Computed values

crystal; space group; system; method; remark; result; experiment
Yb₂ScInO; P4/mmm; -; optB88-vdW; -; mean atomic volume 19.9 Å³/atom; -
CsTiO₆I; P312; -2% biaxial strain in the (0001) plane; DFT-r2SCAN; -; "lowest zone-centre optic mode frequency (negative when imaginary) 54.77 cm⁻¹; orientationally averaged electronic relative permittivity εr,∞ 3.288; zero-frequency electronic refractive index (directional average) 1.813; optical birefringence (extraordinary minus ordinary) -0.316"; -
CsCl-type RhIn; Pm-3m; +0.8% biaxial strain in the (110) plane; DFT (LDA); -; lowest zone-centre optic mode frequency (negative when imaginary) 171.3 cm⁻¹; -
NiAs-type PtSn; -; -1.5% biaxial strain in the (0001) plane; DFT-HSE06; -; mean atomic volume 19.8 Å³/atom; unstrained PtSn (P63/mmc): volume = 19.91 Å³/atom (diffraction)
Sc₂CH₂; P3̄m1; +1% biaxial strain in the (0001) plane; rMS-RPBEl; -; computed VBM–CBM gap 0.00 eV; -
MgCd2HgSe4; Pmm2; -; DFT-r2SCAN; -; "length of lattice vector a 4.321 Å; lattice constant b 8.608 Å; c 6.095 Å; D_calc 5.608 g/cm³; mean distance to the closest neighbouring atom 2.618 Å"; -
LaYO₂Te; I4mm; -; SCAN+rVV10; -; harmonic average of the effective mass of holes over crystal directions 0.484 m₀; -
W₂TiMoSi₄; Pm; -; DFT (LDA); doubtful: it includes the strain energy of another functional's geometry; ΔEf -0.35 eV per atom; -
SrMg₂Se₃; Immm; -; r2SCAN+D3(BJ); without LO-TO splitting; highest phonon wavenumber at q = 0 (without LO–TO splitting) 254 cm⁻¹; -
ordered Ba₀.₅Ca₀.₅O₂; C2/m; -; DFT-HSE06; -; computed VBM–CBM gap 4.31 eV; -
Y₂ZnPt₃; R3̄m; on the lattice of Y2ZnNi3; DFT-PBEsol; without LO-TO splitting; highest phonon wavenumber at q = 0 (without LO–TO splitting) 340 cm⁻¹; -
CsAuSe₃; C2/c; -; DD-r2SCANH; -; computed VBM–CBM gap 1.69 eV; -
CdHg₂BeTe₄; I4̄; -; DFT-HSE06; -; mean atomic volume 31.5 Å³/atom; -
Li₂Ba₂SbBi; P6̄m2; -; optB88-vdW; without LO-TO splitting; highest phonon wavenumber at q = 0 (without LO–TO splitting) 319 cm⁻¹; -
Ti₂Co₃Al; Cmmm; -; rSCAN; -; "mean density of states in a window of roughly ±0.2 eV centred on EF 0.334 states/eV per atom; spin polarization near the Fermi level 91.37 %; largest single-site spin moment (m_max) 1.127 Bohr magnetons"; -
cubic boron arsenide; F4̄3m; +3.6% shear strain between [110] and [001]; DFT-r2SCAN; without LO-TO splitting; highest phonon wavenumber at q = 0 (without LO–TO splitting) 718 cm⁻¹; unstrained BAs (zinc blende, F-43m): highest zone-centre phonon = 697.7 cm⁻¹ (single crystal, Raman spectroscopy)